- Hf10PbSi [C2/m], on the lattice of Ti10PbSi: r2SCAN (remark: without LO-TO splitting) ω_max(Γ) 343 1/cm
- Mo2TaN [Cmmm]: PBEsol (remark: without LO-TO splitting) ω_max(Γ) 634 1/cm
- WAgNi4 [F-43m]: HSE06 (remark: without LO-TO splitting) ω_max(Γ) 421 1/cm
- rhombohedral sulfur, at 1 GPa: SevenNet-l3i5+D3(BJ) (machine-learned potential) (remark: doubtful: it relaxed to a cell whose proportions differ from the given one's by over 8%; without LO-TO splitting) ω_max(Γ) 494 1/cm; vs measured: S (R-3) at ambient pressure: highest zone-centre phonon = 471 cm⁻¹ (183 K, Raman)
- Nb2RuAg [P4/mmm], on the lattice of Nb2RuNi: HSE06 (remark: without LO-TO splitting) ω_max(Γ) 289 1/cm
- Mn2AlPb [I4mm], on the lattice of Mn2AlGe: r2SCAN (remark: without LO-TO splitting) ω_max(Γ) 488 1/cm
- silver tantalate [R-3c]: PBEsol (remark: without LO-TO splitting) ω_max(Γ) 901 1/cm
- MgHgTe2 [P-4m2], -0.5% biaxial strain in the (001) plane: B3LYP+SOC (remark: without LO-TO splitting) ω_max(Γ) 241 1/cm
- Cu2CdSiSe4 [I-42m]: LDA (remark: without LO-TO splitting) ω_max(Γ) 409 1/cm
- ordered InTe0.5Se0.5 [P4mm]: HSE06 (remark: without LO-TO splitting) ω_max(Γ) 147 1/cm
- TlSiS3 [P-31m]: PET-OMat-S+D3(BJ) (machine-learned potential) (remark: without LO-TO splitting) ω_max(Γ) 542 1/cm
- TiMnAu4 [C2/m]: PBEsol (remark: without LO-TO splitting) ω_max(Γ) 232 1/cm
- ordered Sc0.25Ga0.25Al0.5N [Cmmm], at 4 GPa: PBEsol (remark: without LO-TO splitting) ω_max(Γ) 750 1/cm
- RhTi2 [I4/mmm], -1.2% biaxial strain in the (001) plane: PBEsol (remark: without LO-TO splitting) ω_max(Γ) 349 1/cm
- RhHf3 [Fm-3m], on the lattice of Nb3Rh: r2SCAN (remark: without LO-TO splitting) ω_max(Γ) 177 1/cm
- CaAuMgSi2 [I-4m2]: r2SCAN (remark: without LO-TO splitting) ω_max(Γ) 458 1/cm